First-principles data

PW91 run on LiSbSe2 [P2_1/m] finished: mean atomic volume = 24.6 Å3/atom
PET-OMAD-S+D3(BJ) (machine-learned potential) run on CdHgZnTe3 [Imm2] finished: mean atomic volume = 31.0 Å3/atom
DFT-PBE run on BeCdSn2P4 [I-4] finished: mean atomic volume = 23.0 Å3/atom
MACE-MPA-0 (machine-learned potential) run on MgSnO2 [P2_1/m] finished: mean atomic volume = 16.6 Å3/atom
DFT-PBE run on rhombohedral Sb [R-3m] finished: mean atomic volume = 31.8 Å3/atom [measured: volume = 29.96 Å³/atom (4 K, diffraction)]
PET-OMat-S (machine-learned potential) run on LiMgAs [F-43m] finished: mean atomic volume = 19.9 Å3/atom
DFT-PBEsol run on 3C-gallium phosphide finished: mean atomic volume = 20.1 Å3/atom [measured: volume = 20.24 Å³/atom (diffraction)]
DFT (LDA) run on cubic indium nitride finished: mean atomic volume = 15.4 Å3/atom [measured: InN (P63mc): volume = 15.39 Å³/atom (diffraction)]
DFT-PBEsol run on ZrTiGe2Si2 [C2] finished: mean atomic volume = 15.8 Å3/atom
DFT-PBE run on gallium antimonide (GaSb) [Pa-3] finished: mean atomic volume = 27.4 Å3/atom
DFT-PBEsol run on tetragonal lanthanum vanadate finished: mean atomic volume = 15.0 Å3/atom [measured: LaVO4 (P21/c): volume = 13.90 Å³/atom (293 K, diffraction)]
PW91 run on hafnium titanate (HfTiO4) [I4_1/a] finished: mean atomic volume = 10.8 Å3/atom
MACE-MPA-0+D3(BJ) (machine-learned potential) run on niobium pentoxide (Nb2O5) [P2_1/m] finished: mean atomic volume = 13.4 Å3/atom [measured: Nb2O5 (C2/c): volume = 11.91 Å³/atom (diffraction)]
DFT-PBE run on sodium telluride (Na2Te) [Pnma] finished: mean atomic volume = 29.9 Å3/atom [measured: Na2Te (Fm-3m): volume = 32.60 Å³/atom (diffraction)]
DFT-PBE run on BeCd2HgSe4 [Pm] finished: mean atomic volume = 26.4 Å3/atom
SevenNet-l3i5 (machine-learned potential) run on HfMoCN [P3m1] finished: mean atomic volume = 11.3 Å3/atom
vdW-DF2 run on LiAgH2F4 [P2/m] finished: mean atomic volume = 11.5 Å3/atom
DFT-PBEsol run on VNbSe4 [P21/c] finished: mean atomic volume = 19.9 Å3/atom
DFT (LDA) run on Rb2TeBrCl5 [I4mm] finished: mean atomic volume = 27.7 Å3/atom
r2SCAN+D4 run on aluminum nitride (AlN) [F-43m] finished: mean atomic volume = 10.3 Å3/atom [measured: AlN (P63mc): volume = 10.43 Å³/atom (diffraction)]
MACE-MPA-0+D3(BJ) (machine-learned potential) run on Cd2AsPSe6 [R3] finished: mean atomic volume = 25.2 Å3/atom
DFT-PBEsol run on SnSi2 [Imma] finished: mean atomic volume = 24.3 Å3/atom
DFT-PBEsol run on LaFeSi [P4/nmm] finished: mean atomic volume = 19.2 Å3/atom
DFT (LDA) run on BaFeO3 [Pm-3m] finished: mean atomic volume = 11.3 Å3/atom [measured: BaFeO3 (R3m): volume = 13.08 Å³/atom (293 K, diffraction)]
DFT-r2SCAN run on C40 niobium digermanide finished: mean atomic volume = 16.1 Å3/atom
DFT-r2SCAN run on AuIn4 [Ccce] finished: mean atomic volume = 24.9 Å3/atom
SevenNet-l3i5+D3(BJ) (machine-learned potential) run on In2SeS [R3m] finished: mean atomic volume = 28.3 Å3/atom
MACE-MPA-0 (machine-learned potential) run on ferroelectric LiTaO3 [R3c] finished: mean atomic volume = 10.9 Å3/atom [measured: volume = 10.57 Å³/atom (293 K, diffraction)]
DFT-PBEsol run on ZnCd3Te4 [P-43m] finished: mean atomic volume = 32.6 Å3/atom
PET-OMat-S (machine-learned potential) run on PbSiGe3C5 [R3m] finished: mean atomic volume = 13.1 Å3/atom
DFT-PBE run on CoAgAl [P3m1] finished: mean atomic volume = 14.5 Å3/atom
DFT (LDA) run on LaCe2Ir9 [R3m] finished: mean atomic volume = 17.5 Å3/atom